Formula	Symmetry	System	observed	Functional	Remark	Cell volume per atom [A^3/atom]
InAlAsSb	P3m1	-	-	GGA-PBEsol	-	28.6
cinnabar (mercury(II) sulfide)	-	-	volume 23.55 Å³/atom (diffraction)	PET-OMat-S+D3(BJ) (machine-learned potential)	-	23.7
HfSn3Zr4N2	Fmmm	-	-	mBEEF	-	19.1
YIrZn	Cmcm	-	-	PET-OMAD-S (machine-learned potential)	-	18.4
Sr2PtAuZn2Si4	C222	-	-	r2SCAN+rVV10+SOC	-	18.5
K4SSe	P4/mmm	-	-	PET-OMat-S (machine-learned potential)	-	36.8
YTi3B8	P6/mmm	-	-	GGA-PBEsol	-	9.2
GeBiTe2Se	C2	+1% (001) biaxial strain	-	BEEF-vdW	-	36.2
Al3InO4	Amm2	-	-	GGA-PBEsol	-	14.0
inverse Heusler Mn2CoSi	-	-	-	HSE	doubtful	12.8
BeZn4Se3Te2	Imm2	-	-	LDA	-	22.7
Ca2Au2SeTeF2	P4mm	-	-	HSE	-	19.6
Cd5S2Se3	R-3m	-	-	HISS	-	21.6
RbAuS	Cmcm	-	volume 29.63 Å³/atom (diffraction)	GGA-PBEsol	-	29.4
α-PbO2-type germanium(IV) oxide	-	-	GeO2 (P42/mnm): volume 9.26 Å³/atom (diffraction)	MACE-MPA-0 (machine-learned potential)	-	9.6
F	R-3m	at 3 GPa	-	BLYP+D3	-	12.3